Q: What does r²SCAN give for cubic strontium titanium oxide (Pm-3m)?
A: The V/N is 11.9 Å³ per atom.
In experiments on it, the volume is 11.91 Å³/atom (diffraction).

Q: What does PBEsol+DMFT give for Fe2Mn5CoAl4 (I4mm)?
A: The maximum dynamically screened moment of a d shell in the paramagnetic state is 2.756 Bohr magnetons and the largest equal-time local magnetic moment of any d shell is 3.146 Bohr magnetons.

Task: estimate the MACE-MPA-0 (machine-learned potential) result for rhombohedral Mg2Hg2ZnS5 (R3m) (biaxially strained by -1.5% in the (11-20) plane).
Answer: ΔE vs. the undeformed cell 2.980 meV per atom and average in-plane stress (tensile positive) -1.311 GPa

Q: What does GGA-PBEsol give for orthorhombic PbZn3SSe3 (Pmm2)?
A: The V/N is 24.7 Å³ per atom.

Q: What does GGA-PBEsol give for 3C-metallic silver (-2% uniaxial strain parallel to [110])?
A: The ρ(300 K) is 1.6 uOhm cm.
Experimentally, unstrained Ag (fcc, Fm-3m) has a resistivity of 1.61 μΩ cm (298 K).

Q: What does r²SCAN give for orthorhombic Mg3Hf3NiPd5 (Cmm2) (remark: without LO-TO splitting)?
A: The highest Γ-point phonon frequency is 266 cm^-1.

Task: estimate the PET-OMAD-S (machine-learned potential) result for rhombohedral Pb4SSe2Te (R3m).
Answer: V/N 28.9 Å³ per atom

Task: estimate the SCAN result for Ga3SbTe2 (P-3m1).
Answer: V/N 24.4 Å³ per atom